When InGaB2N4 [I-42m, no. 121] (at 3 GPa) is calculated with r2SCAN, the lowest q = 0 optical phonon frequency ν_opt (minus sign if imaginary) is 212.2 cm⁻¹, the directionally averaged lattice thermal conductivity κL at 300 K is 33.43 W/(m·K), the in-plane (⊥ c) lattice thermal conductivity at 300 K is 33.11 W/(m·K), the c-axis κ_lat at 300 K is 34.08 W/(m·K) and the isotropic average of the lattice thermal conductivity tensor at 300 K in the absence of isotopic disorder is 33.95 W/(m·K).
When CoCuPt8 [Cmmm] is calculated with EAM (force field), the atomic volume is 14.2 Å³/atom.
When TiZr2Zn3 [P4/mmm] is calculated with PET-OMat-S (machine-learned potential) (remark: without LO-TO splitting), the highest phonon wavenumber at q = 0 (without LO–TO splitting) is 224 cm⁻¹.
When Ti2Ni3 [C2/m] is calculated with PBEsol, the resistivity ρ at 300 K is 71.0 μΩ-cm.
When CsNaCdS2 [I-4m2, no. 119] is calculated with LDA+U, the ε(0) is 10.7.
When SiCl3 [R-3, no. 148] is calculated with RPA@r2SCAN, the E_f is -1.31 eV atom⁻¹.
Measurements on GaAs (F-43m) find a volume of 22.59 Å³/atom (diffraction). When GaAs [P42/mnm, no. 136] is calculated with LDA, the atomic volume is 23.6 Å³/atom.
When IBrCl2 [P-1, no. 2] (at 2 GPa) is calculated with HSE06+D3, the calculated electronic band gap is 2.45 eV.
When InAl2P3 [I-4m2, no. 119] is calculated with LDA, the atomic volume is 21.5 Å³/atom.
When Nb3IrNi2 [P4/mmm, no. 123] is calculated with HSE06, the B0 is 225 GPa.
When Sb3AsS2Se4 [Cm, no. 8] is calculated with rVV10, the atomic volume is 26.3 Å³/atom.
We ran LAK on La3Zn2 [Immm, no. 71] (remark: doubtful: it includes the strain energy of another functional's geometry) and found that its E_f is -0.21 eV atom⁻¹.
When Ba2LuPO6 [Fm-3m, no. 225] is calculated with vdW-DF2, the νH is 0.249, the aggregate compressional wave velocity VP is 6.004 km/s, the aggregate shear-wave velocity VS is 3.472 km/s and the Debye temperature ΘD from the average sound velocity is 480.5 K.
We ran r2SCAN on TiMo2Al2 [P4/mbm, no. 127] and found that its atomic volume is 15.5 Å³/atom.
Measurements on RuGa2 (Fddd) find a hole mobility of 129 cm²/(V s) (polycrystal, 95% dense, 1.1e+18 carriers per cm³, 300 K, Hall mobility, Hall effect). We ran PBEsol on HSE06 bands with spin–orbit coupling on RuGa2 [Fddd, no. 70] and found that its one-third of the trace of the electron mobility tensor at 300 K is 14.38 cm2/V·s, its average electron mobility in the strained plane at 300 K is 11.89 cm2/V·s, its electron mobility μe normal to the strain plane at 300 K is 19.36 cm2/V·s, its hole mobility μh at 300 K (averaged over directions) is 696.9 cm2/V·s, its average hole drift mobility in the plane of strain at 300 K is 711.8 cm2/V·s and its hole drift mobility perpendicular to the plane of strain (T = 300 K) is 667.0 cm2/V·s.
When Li5Zn4 [P-3m1, no. 164] is calculated with PBEsol, the atomic volume is 14.3 Å³/atom.
When Hf3TiO8 [C2/m, no. 12] is calculated with r2SCAN+D3(BJ) (remark: without LO-TO splitting), the highest phonon wavenumber at q = 0 (without LO–TO splitting) is 813 cm⁻¹.
We ran GFN1-xTB (tight binding) on face-centered cubic Pd (under biaxial strain of -0.75% in the (111) plane) and found that its strain energy is 0.332 meV atom⁻¹ and its ⟨σ∥⟩ (tension positive) is -0.838 GPa.
When Nb2CSeTe [Cm, no. 8] is calculated with vdW-DF2, the near-Fermi-level density of states (DOS, window half-width ≈ 0.4 eV) is 0.322 states/eV per atom.
We ran optB88-vdW on RbKS [Pnma] (remark: doubtful: it includes the strain energy of another functional's geometry) and found that its E_f is -1.27 eV atom⁻¹.
When HfRhBi [F-43m] is calculated with PET-OMAD-S (machine-learned potential), the Hill shear modulus is 53.73 GPa, the Young's modulus E in the Hill approximation is 142.2 GPa, the single-crystal elastic constant C11 is 206.9 GPa, the single-crystal elastic constant C12 is 97.47 GPa, the single-crystal elastic constant C44 is 53.07 GPa and the νH is 0.323.
We ran HSE06 on MoSi2-type Au2Al (under biaxial strain of -1% in the (001) plane) and found that its near-Fermi-level density of states (DOS, window half-width ≈ 0.2 eV) is 0.203 states/eV per atom, its average band velocity magnitude at EF is 13.18 10⁵ m/s, its strain energy is 1.879 meV atom⁻¹ and its ⟨σ∥⟩ (tension positive) is -1.771 GPa.
We ran r2SCAN on ZnO2 [Pa-3] (+0.5% biaxial strain in the (110) plane) (remark: without LO-TO splitting) and found that its highest phonon wavenumber at q = 0 (without LO–TO splitting) is 880 cm⁻¹.
We ran DD-RSH-CAM on Cs2MgH4 [I4/mmm, no. 139] (+1.6% strain along the [100] axis, no transverse cell relaxation) and found that its calculated Eg (direct) is 5.410 eV.
We ran rVV10 on Ti2RuPtGa2 [P-6m2, no. 187] and found that its near-Fermi-level density of states (DOS, window half-width ≈ 0.2 eV) is 0.622 states/eV per atom.
We ran PET-MAD-S 1.6+D3(BJ) (machine-learned potential) on BaCa2As2 [P-3m1, no. 164] and found that its atomic volume is 32.3 Å³/atom.
When Ge6SiC [P3m1, no. 156] (under biaxial strain of +1.5% in the (0001) plane) is calculated with GFN1-xTB (tight binding), the calculated electronic band gap is 0.00 eV.
When TaSn3S5Se3 [Pm, no. 6] is calculated with HSE06 (remark: doubtful: it includes the strain energy of another functional's geometry), the E_f is -0.54 eV atom⁻¹.
We ran LDA on LiHgBr3 [C2/m] and found that its calculated electronic band gap is 1.68 eV.
Experimentally, SiBr4 (P21/c) at ambient pressure has a volume of 33.91 Å³/atom (147 K, diffraction). We ran LDA on SiBr4 [I-42m] (at 4 GPa) and found that its atomic volume is 24.7 Å³/atom.
We ran SevenNet-l3i5 (machine-learned potential) on Cd4ZnS5 [I-4m2] and found that its lowest q = 0 optical phonon frequency ν_opt (minus sign if imaginary) is 39.25 cm⁻¹.
We ran PET-OMat-S (machine-learned potential) on HfVC [Pmn21] and found that its B0 is 190 GPa.